compound & symmetry & case & experiment & functional & mean atomic volume [Å^3/atom] \\
\hline
Pb$_{2}$CdS$_{2}$Te & No. 8 & - & - & DFT (LDA) & 25.1 \\
GaGeS & No. 166 & - & - & optPBE-vdW & 23.5 \\
AgCuSc$_{2}$Se$_{4}$ & No. 121 & - & - & AM05+U & 25.3 \\
Mg3Cu2In & P4/mmm & - & - & DFT (r2SCAN) & 17.7 \\
Sc$_{4}$Cu$_{3}$Ru & No. 229 & - & - & DFT-PBEsol & 16.4 \\
cinnabar-type HgO & - & - & HgO (Imm2): volume = 16.13 Å³/atom (diffraction) & rVV10 & 17.1 \\
LaCuS$_{2}$ & No. 166 & - & LaCuS2 (P21/c): volume = 20.70 Å³/atom (diffraction) & DFT (r2SCAN) & 29.5 \\
Ta$_{2}$NbSi$_{6}$ & No. 21 & - & - & MS-B86bl & 14.4 \\
Zr$_{2}$CTe & No. 194 & - & - & r2SCAN+SOC & 18.2 \\
Sr3CaO4 & Pm-3m & - & - & DFT-PBEsol & 16.1 \\
InGaZnO4 & R3m & - & - & DFT (LDA) & 11.3 \\
ZrAuIn$_{2}$ & No. 123 & - & - & DFT (LDA) & 19.6 \\
InAl3N3P & Pm & -1.5% biaxial strain in the (001) plane & - & SevenNet-0+D3(BJ) (machine-learned potential) & 13.6 \\
LiLuTe$_{2}$ & No. 166 & - & - & DFT-PBEsol & 26.5 \\
LaGa3O6 & Pc & - & - & DFT-PBEsol & 10.9 \\
ZnPtPd2 & P4/mmm & - & - & optB88-vdW & 15.1 \\
YHf2Rh3 & P4/mmm & - & - & SCAN & 17.9 \\
MgB$_{2}$SeS$_{3}$ & No. 8 & - & - & DFT-PBEsol & 17.5 \\
PtRh & No. 59 & - & - & PET-OMAD-S (machine-learned potential) & 14.2 \\
V$_{4}$Mo & No. 166 & under 4 GPa pressure & - & r2SCAN+SOC & 13.4 \\
TiAgZnAl & No. 47 & - & - & PET-OMat-S (machine-learned potential) & 16.2 \\
K3TaSeTe3 & R3m & +0.8% uniaxial strain along [1-100] & - & DFT-PBEsol & 36.2 \\
ZrCu$_{2}$Ni$_{2}$Ga & No. 44 & - & - & r2SCAN+rVV10 & 13.1 \\
LiCdBiF$_{6}$ & No. 143 & - & - & DFT-PBEsol & 11.9 \\
ZnCd$_{3}$SeS$_{2}$Te & No. 8 & - & - & Stillinger-Weber (force field) & 26.3 \\
Hf$_{2}$ZrVN$_{4}$ & No. 187 & - & - & TM & 10.9 \\
Mg$_{2}$Zr$_{2}$Li & No. 139 & - & - & OFR2 & 20.6 \\
ScRhAu$_{2}$ & No. 123 & +1.5% axial strain in the [110] direction & - & DFT (LDA) & 15.9 \\
InAl$_{2}$P$_{3}$ & No. 44 & under 1 GPa pressure & - & PET-OMAD-S (machine-learned potential) & 21.7 \\
Ag$_{3}$In$_{2}$GaS$_{6}$ & No. 12 & - & - & DFT (r2SCAN) & 22.8 \\
Zn$_{2}$SSe & No. 156 & +1.5% axial strain in the [0001] direction & - & DFT (LDA) & 20.1 \\
CaCu$_{2}$SiS$_{2}$Se$_{2}$ & No. 42 & - & - & hybrid DFT (HSE06) & 21.4 \\